Computed values

ordered Mg0.25Cd0.75Te (R3m, rhombohedral) by DD-RSH-CAM -> theoretical E_g 2.19 eV
sodium lutetium sulfide (R-3m, rhombohedral) by r²SCAN -> theoretical E_g 2.68 eV
Cs4Ag2PAs (P-6m2, hexagonal), constrained to the Cs4Na2PAs lattice by r²SCAN -> theoretical E_g 0.00 eV
Sr2AlNbO6 (Fm-3m) by MS2 -> theoretical E_g 3.09 eV
In7PSb6 (I-4m2, tetragonal) by M06-2X -> theoretical E_g 2.39 eV
AlB4N5 (I-4), +3% biaxial strain in the (001) plane by DSH -> theoretical E_g 5.55 eV
rutile stannic oxide (P42/mnm, tetragonal), uniaxial [110] strain of -3% by GGA-PBEsol -> theoretical E_g 1.03 eV; vs experiment: unstrained SnO2 (P42/mnm): band gap 3.6 eV (300 K, optical)
AlBP2 (Pmn21, orthorhombic), uniaxial [001] strain of +1.6% by evGW0@r²SCAN -> theoretical E_g 1.46 eV
Nb6GaBi (Pm-3, cubic) by HSE -> theoretical E_g 0.00 eV
CaNi4O8 (R-3m, rhombohedral), uniaxially strained by -1.5% along [0001], zero transverse strain by r²SCAN (remark: doubtful: the gap is so narrow that the bands may be crossed or inverted) -> theoretical E_g 0.10 eV
aluminium niobate (I-4m2, tetragonal), ε_biax = -2% in the (001) plane by TASK -> theoretical E_g 2.44 eV
K2TlInCl8 (I-4, tetragonal), external pressure of 3 GPa by AM05 -> theoretical E_g 2.69 eV
LiSr2AgO4 (P4/mmm, tetragonal) by B3PW91 -> theoretical E_g 2.48 eV
InSbS3 (C2/m, monoclinic), ε_biax = -0.5% in the (100) plane by HSE06+D3(BJ) -> theoretical E_g 1.63 eV
Ca4PBiBr2 (P2/m) by mBEEF -> theoretical E_g 1.21 eV
Mg2Zn2S3Te (Cmmm, orthorhombic) by HSE -> theoretical E_g 0.00 eV
aluminium sulphide (Cc, monoclinic) by r²SCAN -> theoretical E_g 3.05 eV; vs experiment: Al2S3 (wurtzite): band gap 4.1 eV (298 K)
Rb2KInI4 (P2/m, monoclinic) by r²SCAN0+SOC -> theoretical E_g 4.46 eV
MgAgGaSe3 (Cm) by HSE -> theoretical E_g 1.25 eV
Nb4Mo3Pt (Pmmm), +4.5% biaxial strain in the (001) plane by GAM -> theoretical E_g 0.00 eV
ordered GaP0.75Sb0.25 (I-42m, tetragonal) by HSE -> theoretical E_g 1.63 eV
magnesium sulphide (P42/mnm, tetragonal), external pressure of 2 GPa by PBEsol+D3 -> theoretical E_g 3.45 eV
α-lithium magnesium nitride (F-43m, cubic) by GGA-PBEsol -> theoretical E_g 2.38 eV; vs experiment: LiMgN (alloy, Fm-3m): band gap 3.2 eV (photoacoustic spectroscopy)
nickel subsulphide (R32, rhombohedral) by HISS -> theoretical E_g 0.00 eV; vs experiment: band gap 0 eV (a metal, no gap)